Simulation summary

compound; space group; case; theory; remark; result; measured
Bi7AsSe4; No. 156; shear strain of +1.5% between the [1-100] and [0001] directions; PBE+D4; -; calculated bandgap energy 0.0 eV; -
Na2Pt; No. 194; +1% (10-10) biaxial strain; MACE-MPA-0 (machine-learned potential); -; frequency of the lowest Γ-point optical mode (negative values denote imaginary frequencies) -33.45 cm⁻¹; -
TiHf2NbO8; P2; -; GGA-PBE; -; net magnetic moment μ 0.1 μB/atom; -
K3ClI2; No. 164; -2.4% (11-20) biaxial strain; PBE0; -; calculated minimum vertical band gap 5.571 eV; -
TiCoAl2; No. 123; -; PW91; -; "electronic density of states near the Fermi level (within about 0.2 eV) 0.784 states/eV per atom; average Fermi velocity 3.113 10⁵ m/s"; -
LaLuGa2O6; No. 123; -; RPBE; doubtful: it includes the strain energy of another functional's geometry; ΔE_f -2.2 eV per atom; -
LiGaS2 (lithium gallium sulfide); No. 156; -; GGA-PBEsol; without LO-TO splitting; highest Γ-point phonon frequency 472 cm⁻¹; -
hexagonal InGaO3; P63/mmc; -; PBE+D3; -; atomic volume 12 Å³/atom; volume 11.42 Å³/atom (diffraction)
WC-type molybdenum mononitride; No. 187; -; SCAN; -; "electronic density of states at the Fermi level N(E_F) 0.531 states/eV per atom; average Fermi velocity 6.513 10⁵ m/s"; -
LaLuO2S; No. 156; -; PW91; doubtful: it includes the strain energy of another functional's geometry; ΔE_f -2.8 eV per atom; -
Pb2SSe; Pmm2; -; PET-OMat-S (machine-learned potential); -; frequency of the lowest Γ-point optical mode (negative values denote imaginary frequencies) -38.32 cm⁻¹; -
bcc elemental iron; No. 229; -; DFT-LDA; -; θ_D^el 553.5 K; Debye temperature 453 K (calorimetric, heat capacity Debye fit)
Sn3GeSi2N8; No. 6; +1% uniaxial strain parallel to [001]; PBEsol+D3; -; calculated bandgap energy 1.0 eV; -
Ge2SiN4; No. 11; -; GGA-PBE; -; m_h* (harmonic average over directions) 1.401 m_e; -
YPtGa; P-62m; -; PET-OMat-S (machine-learned potential); -; ΔE_f -1.1 eV per atom; -
Ni3Cu3Sn2; No. 6; -; MACE-MPA-0 (machine-learned potential); without LO-TO splitting; highest Γ-point phonon frequency 218 cm⁻¹; -
MgZnHf2O6; No. 146; -2.4% (0001) biaxial strain; GLLB-SC; doubtful; m_h* (harmonic average over directions) 2.212 m_e; -
HfSiCSn; No. 156; -; DFT-LDA; doubtful: it includes the strain energy of another functional's geometry; ΔE_f 0.6 eV per atom; -
MgCdO2; No. 129; -; rev-vdW-DF2; -; effective mass of electrons 0.22 m_e; -
Nb2VCN2; No. 107; -; GGA-PBEsol; -; ΔE_f -1.0 eV per atom; -
InAlN2; No. 156; -1.5% uniaxial strain parallel to [0001]; MACE-MPA-0 (machine-learned potential); -; "elastic strain energy 2.088 meV/atom; uniaxial stress σ (positive in tension) -3.308 GPa"; -
Cs2BrCl; No. 123; -; PET-MAD-S 1.6 (machine-learned potential); -; ΔE_f -2.2 eV per atom; -
ZrTaF6; I4/mmm; -; MACE-MPA-0 (machine-learned potential); -; atomic volume 19 Å³/atom; -
ferroelectric LiTaO3; R3c; +1.2% biaxial strain in the (0001) plane; GGA-PBE; doubtful; effective mass of electrons 1.00 m_e; -